Simulation summary

| Compound | Symmetry | Case | Method | Remark | Mean atomic volume [Å³ per atom] | lab value |
|---|---|---|---|---|---|---|
| body-centered cubic tantalum metal | - | - | PET-MAD-S 1.6 (machine-learned potential) | - | 18.1 | volume 18.06 Å³/atom (diffraction) |
| Cs2TeI6 | Fm-3m | +1% uniaxial strain along [111] | DFT-LDA | - | 40.8 | - |
| zinc metasilicate | Imm2 | +2.4% (100) biaxial strain | MACE-MPA-0 (machine-learned potential) | - | 9.5 | unstrained ZnSiO3 (C2/c): volume 11.05 Å³/atom (diffraction) |
| K2AgTaS4 | Fddd | - | GGA-PBEsol | - | 26.8 | volume 27.69 Å³/atom (diffraction) |
| MgZnSn4O10 | Amm2 | -1% (001) biaxial strain | r²SCAN | - | 12.9 | - |
| Sr2CrN3 | P-1 | at 12 gigapascals | GGA-PBEsol | - | 13.8 | Sr2CrN3 (P-1) at ambient pressure: volume 15.60 Å³/atom (173 K, diffraction) |
| B2 ScRu | - | - | GGA-PBEsol | - | 15.9 | volume 16.43 Å³/atom (diffraction) |
| TaCrMo2N4 | P-6m2 | - | GGA-PBEsol | - | 9.6 | - |
| CdI2-type magnesium dichloride | - | - | PET-OMat-S+D3(BJ) (machine-learned potential) | - | 22.0 | volume 22.68 Å³/atom (diffraction) |
| BaWGe | P4/nmm | - | GGA-PBE | - | 29.5 | - |
| GaBNAs | P-6m2 | at 2 gigapascals | PBE+D3(BJ) | - | 15.8 | - |
| HgPb2Sn | Cm | at 4.5 gigapascals | PET-OMat-S (machine-learned potential) | doubtful | 27.0 | - |